| Compound | Symmetry | System | experimental value | Functional | Remark | Result |
|---|---|---|---|---|---|---|
| YNiHfN3 | Pnma | - | - | r2SCAN meta-GGA | - | volume per atom 11.5 Å³ per atom |
| ytterbium molybdenum nitride Yb₂MoN₄ | P2₁2₁2 | - | - | r2SCAN meta-GGA | - | theoretical energy gap 0.18 eV |
| manganese iron fluoride MnFeF₆ | C2/c | - | - | r²SCAN+U | - | maximum atomic magnetic moment μ_max 4.08 μB; spontaneous magnetization 0.00 T; ferromagnetic stabilization energy relative to the lowest competing magnetic order -52 meV per magnetic atom |
| K₂MgMn₂P₂F₂ | I4/mmm | (001)-oriented surface | - | r2SCAN meta-GGA | may be polar | surface energy γ 0.70 J m⁻² |
| Y₂Fe₂GaGe₂Si | P1 | non-spin-polarized | - | r2SCAN meta-GGA | - | E_form -0.52 eV atom⁻¹ |
| SrZnNiO3 | Cmcm | - | - | r²SCAN+U | - | mass density 5.82 g cm⁻³; E_hull (compound itself excluded from the hull) 163 meV/atom |
| lanthanum molybdenum oxide La₂MoO₆ | P-3c1 | - | - | SCAN | - | E_form -3.08 eV atom⁻¹ |
| Y2Mg2O5 | P21/m | - | - | r2SCAN meta-GGA | - | theoretical energy gap 4.67 eV |
| ScSnSbS₅ | P2₁/m | - | - | r²SCAN+rVV10 | - | volume per atom 23.7 Å³ per atom |
| molybdenum iron silicide MoFeSi | Cmcm | - | - | r2SCAN meta-GGA | - | shear modulus μ 137 GPa; Young modulus 345 GPa |
| cobalt beryllium oxide CoBe₃O | P-4m2 | - | - | DFT (PBEsol) | - | shear modulus μ 126 GPa; Young modulus 307 GPa |
| lanthanum niobium oxide LaNb₈O₁₄ | Pbam | - | - | PBEsol+DMFT at 600 K, paramagnetic | - | effective mass enhancement from dynamical mean-field theory 1.13; Sommerfeld coefficient γ per formula unit from DMFT 15.4 mJ/(mol K²); max. local √⟨m_z²⟩ (DMFT) 1.53 μB; largest dynamically screened local magnetic moment along a single axis in the paramagnetic phase (DMFT) 0.16 μB; PM-state E_gap (DMFT) 0.0 eV |
| Si₂B₁₁P | Cm | - | - | diffusion Monte Carlo on cohesion (with LDA's fixed nodes, against r²SCAN) | - | DMC correction to the cohesive energy -0.12 eV atom⁻¹ |
| BiVO₄ (bismuth vanadate) | Cc | - | - | r2SCAN meta-GGA | - | E_form -2.04 eV atom⁻¹ |
| Cr3Co2SiC | Fd-3m | - | - | r2SCAN meta-GGA | - | K_0 267 GPa |
| manganese thorium oxide MnThO₃ | Pnma | - | - | r²SCAN+U | - | shear modulus μ 57 GPa; Young modulus 152 GPa |
| yttrium scandium zirconium oxide YScZrO₅ | P2₁/c | - | - | r2SCAN meta-GGA | - | E_form -3.81 eV atom⁻¹ |
| Ti-W-Ni compound TiW₂Ni | Pmm2 | - | - | r2SCAN meta-GGA | the magnetic order is undecided | net magnetization 0.00 μ_B/atom |
| CaFe2As2 | I4/mmm | - | ordered moment 0.8 μB (for Fe) | r2SCAN meta-GGA | - | maximum atomic magnetic moment μ_max 2.80 μB; spontaneous magnetization 0.00 T; modulus of the electron spin polarization P(E_F) 0.00 %; ferromagnetic stabilization energy relative to the lowest competing magnetic order -141 meV per magnetic atom |
| yttrium gallium molybdenum oxide YGaMoO₆ | Pna2₁ | - | - | r2SCAN meta-GGA | - | theoretical energy gap 2.84 eV |
| lanthanum iron telluride La₂FeTe₄ | P2₁/m | - | - | r2SCAN meta-GGA | - | volume per atom 29.7 Å³ per atom |
| scandium gallium nitride Sc₄GaN₅ | I4/m | - | - | r2SCAN meta-GGA | - | E_form -1.73 eV atom⁻¹ |
| indium tin sulfide In₂Sn₂S₅ | P2₁/m | - | - | r²SCAN+rVV10 | - | volume per atom 23.8 Å³ per atom |
| MgAlNbWN4 | Pbcm | - | - | HSE06 hybrid DFT | - | theoretical direct gap E_g^dir 1.92 eV |
| Ba₃CaGeN₄ | P-1 | - | - | r2SCAN meta-GGA | - | mass density 5.29 g cm⁻³; energy of cohesion 4.21 eV atom⁻¹ |
| scandium titanium antimonide ScTi₃Sb₄ | R3 | - | - | r²SCAN+rVV10 | the magnetic order is undecided | net magnetization 0.00 μ_B/atom |
| m-hafnium oxide | - | - | density 10.108 g/cm³ (monoclinic, baddeleyite type, 298 K, X-ray density), cohesive energy 7.6959 eV per atom (monoclinic, 0 K) | r2SCAN meta-GGA | - | mass density 10.10 g cm⁻³; E_hull (compound itself excluded from the hull) -389 meV/atom; energy of cohesion 7.82 eV atom⁻¹ |
| WB₂ (tungsten diboride) | R-3m | - | WB2 (P63/mmc): bulk modulus 349 GPa (powder, ultrasonic) | r2SCAN meta-GGA | - | K_0 322 GPa |
| niobium manganese boride NbMnB₂ | Pnma | - | - | r2SCAN meta-GGA | - | shear modulus μ 179 GPa; Young modulus 434 GPa |
| Sc3MgSi | P21/c | - | - | r2SCAN meta-GGA | - | volume per atom 21.9 Å³ per atom |
| Co-Ru-Rh compound Co₃RuRh₂ | R32 | - | - | r2SCAN meta-GGA | - | net magnetization 1.39 μ_B/atom |
| lithium mercury telluride Li₂Hg₂Te₃ | R-3m | - | - | optB86b-vdW | - | E_form -0.46 eV atom⁻¹ |